We ran HSE06 on the scandium copper gallium oxide ScCu2GaO4 (space group P-3m1) and found that its calculated direct band gap is 3.657 eV. We ran HSE06@PBE on MgSiO3 (magnesium metasilicate) (space group C2/m) and found that its calculated direct band gap is 6.299 eV. Measurements on MgSiO3 (enstatite, Pbca) find a band gap of 8.8 eV (300 K, normal-incidence specular reflectance). We ran HSE06@PBE on the (110) face of LuNbO4 (lutetium niobate) (space group I4_1/amd) (slab thickness = 5.0 Å) and found that its calculated direct band gap is 5.511 eV. When the (001) face of galena (lead(II) sulfide) (space group Fm-3m) (slab thickness = 8.9 Å) is calculated with r2SCAN, the calculated direct band gap is 1.176 eV. Measurements on bulk PbS (rocksalt, Fm-3m) find a smallest direct gap of 0.41 eV (300 K, direct). We ran HSE06 on cubic zinc sulphide(110) surface (slab thickness = 9.5 Å) and found that its calculated direct band gap is 3.667 eV. Measurements on bulk ZnS (sphalerite, F-43m) find a band gap of 3.7 eV (0 K). We ran PBEsol0 on the (11-20) surface of SiGe (space group P3m1) (6.0 Å film, hydrogen-capped) and found that its calculated direct band gap is 2.776 eV. We ran HSE06 on SnPb4Se4Te(11-20) surface (space group R3m) (slab thickness = 6.5 Å) and found that its calculated direct band gap is 0.914 eV. In the lab, bulk SnPb4Se4Te (alloy, Fm-3m) shows a band gap of 0.14 eV (300 K, handbook value). We ran HSE06 on the (11-20) surface of ZnGeN2 (space group R3m) (4.8 Å film) and found that its calculated direct band gap is 1.696 eV. When bulk ZnGeN2 (beta-NaFeO2-type orthorhombic, Pna21) is measured, the band gap is 3.4 eV (powder, UV-vis diffuse reflectance). We ran vdW-DF-cx on Mg2Be4P3N (space group Cm) and found that its calculated direct band gap is 0.573 eV. We ran HSE06 on a sheet of GeSb2Se2Te2 (space group R3m) (1 layer) and found that its calculated direct band gap is 0.498 eV. We ran PBEsol+D3(BJ) on Zn2AsBr(11-20) surface (space group R3m) (slab thickness = 6.1 Å) and found that its calculated direct band gap is 1.627 eV. When Al3As2Sb(11-20) surface (space group P3m1) (slab thickness = 6.3 Å) is calculated with PBE, the calculated direct band gap is 0.199 eV.